Formula & Space group & System & Functional & Remark & Result & measured \\
\hline
MnFe5Al4 & Pmmm & - & r2SCAN & - & V/N 12.8 Å³ per atom & - \\
TbAgSe$_{2}$(100) slab & I4$_{1}$md, #109 & - & band alignment (HSE06, as a correction to r²SCAN+rVV10) & a learned potential puts a cut that couldn't be used 0.10 J/m² lower; the crystal distorts in a learned potential; 4f levels left out & HSE06 limiting barrier height for carriers from GaAs -0.79 eV; hole barrier height Φ$_{h}$ from GaAs (HSE06, most stable facet) -0.79 eV; electron injection barrier from GaAs at the most stable face (HSE06) 0.79 eV & - \\
Sr2H3I & P-3m1 & (10-10) surface & r²SCAN+rVV10 & - & E$_{surf}$ 0.63 J m-2 & - \\
Ba2SrTeO6 & C2/m & - & an estimate of Ce³⁺'s light (r²SCAN+U ΔSCF and a learned potential's force constants, scaled to measurement) & - & estimated Ce³⁺ 5d–4f photoluminescence (PL) energy 2.94 eV & - \\
Sr$_{2}$Cu$_{6}$P$_{5}$ & I4/mmm, #139 & - & r2SCAN & - & crystallographic density D$_{x}$ 5.75 g/cm³; formation energy with respect to competing phases 13 meV per atom; energy of cohesion 3.91 eV per atom; N(E$_{F}$) 0.19 per eV per atom & - \\
Ga$_{2}$Al$_{4}$O$_{9}$ & P$\bar{3}$c1, #165 & - & HSE06 & - & theoretical bandgap 6.63 eV & - \\
FeCo$_{5}$Al$_{4}$ & R$\bar{3}$m, #166 & - & r2SCAN & - & bulk modulus K 186 GPa & - \\
PtAlO2 & R-3m & - & r2SCAN & - & bulk modulus K 239 GPa & - \\
NdVO$_{3}$(112) slab & P2$_{1}$/m, #11 & - & r²SCAN+U & 4f levels left out & VBM depth below vacuum 4.39 eV & - \\
Mg$_{11}$Cd$_{4}$BeTe$_{16}$(001) slab & I$\bar{4}$2m, #121 & - & r2SCAN & - & E$_{surf}$ 0.65 J m-2 & - \\
Ti4AgC3 & P63/mmc & dilute Zr solute & r2SCAN & - & Zr solution energy E$_{sol}$ -0.09 eV; solution energy of Zr referenced to its chemical potential at saturation 0.20 eV; volume change per Zr solute atom 3.0 Å3 & - \\
cubic perovskite SrTaO$_{3}$(210) slab & - & - & r²SCAN+rVV10 & - & E$_{surf}$ 1.37 J m-2 & - \\
Ca4S3 & R-3m & - & rev-vdW-DF2 & - & heat of formation -1.94 eV per atom & - \\
ordered Hf$_{0.8}$Ti$_{0.2}$N & R$\bar{3}$m, #166 & C$_\text{i}$ & r2SCAN & with one N atom pushed out of its site & binding energy for single-C insertion -4.14 eV; relaxation volume Ω$_{rel}$ of an interstitial carbon atom 13.0 Å3 & - \\
FeGa2F9 & P-3c1 & - & HSEsol & - & theoretical bandgap 5.36 eV & - \\
Ta$_{2}$NiRh$_{5}$ & Pbam, #55 & - & phonons alone in r²SCAN, at 300 K & - & r2SCAN electron mean free path at room temperature 8.6 nm & - \\
MgZrGa$_{2}$ & P4/mmm, #123 & - & r2SCAN & - & crystallographic density D$_{x}$ 5.93 g/cm³; formation energy with respect to competing phases 8 meV per atom; energy of cohesion 3.75 eV per atom; N(E$_{F}$) 0.27 per eV per atom & - \\
YGeTe3 & C2/m & - & r²SCAN+rVV10 & - & G-modulus 12 GPa; Young's modulus 31 GPa & - \\
Rb$_{2}$Cd$_{2}$TeO$_{6}$ & C2/m, #12 & - & r2SCAN & - & theoretical bandgap 2.29 eV & - \\
Al$_{2}$SeS$_{2}$ & I4$_{1}$md, #109 & - & HSE06 & - & theoretical bandgap 3.85 eV & - \\
C40 CrSi2 & P6222 & - & r²SCAN+rVV10 & - & G-modulus 179 GPa; Young's modulus 422 GPa & shear modulus = 147 GPa, Young's modulus = 347 GPa \\
Y$_{2}$Sc$_{2}$O & P4/mmm, #123 & - & r²SCAN+rVV10 & - & area fraction of {001} facets in the Wulff shape 8.3 % & - \\
Lu$_{2}$UO$_{6}$ & Immm, #71 & - & r2SCAN & - & bulk modulus K 207 GPa & - \\
CrW$_{12}$Mo$_{11}$O$_{48}$ & Cmmm, #65 & - & r²SCAN+U & - & bulk modulus K 234 GPa & - \\
Rb$_{3}$Y(BO$_{3}$)$_{2}$ & P$\bar{3}$m1, #164 & neutral V$_\text{B}$, B-rich & r2SCAN & - & ΔE$_{f}$ 9.80 eV & - \\
KPbP & P6$_{3}$mc, #186 & - & r²SCAN+rVV10 & - & V/N 30.6 Å³ per atom & - \\
Ba$_{2}$CdAs$_{2}$ & Cmc2$_{1}$, #36 & - & HSE06+D3 & - & net spin moment 0.00 μB/atom & - \\
CaCr4C4 & I4/m & (120) surface & r2SCAN & - & E$_{surf}$ 1.83 J m-2 & - \\
HfTiN & P-3m1 & - & r2SCAN & - & crystallographic density D$_{x}$ 9.52 g/cm³; formation energy with respect to competing phases 66 meV per atom; energy of cohesion 6.63 eV per atom; N(E$_{F}$) 0.83 per eV per atom & - \\
La$_{2}$GaTe & Cmcm, #63 & - & r²SCAN+rVV10 & - & maximum local moment m$_{max}$ 0.12 Bohr magnetons; magnetization 0.00 T; Fermi-level spin polarization magnitude 0.00 %; energy advantage of parallel spin alignment over the best alternative arrangement -6 meV per magnetic atom & - \\
Y$_{2}$Ru(100) slab & I4/mcm, #140 & - & r2SCAN & - & WF 2.37 eV & - \\
TiTaTc2 & Fm-3m & (221) surface & r2SCAN & - & E$_{surf}$ 3.19 J m-2 & - \\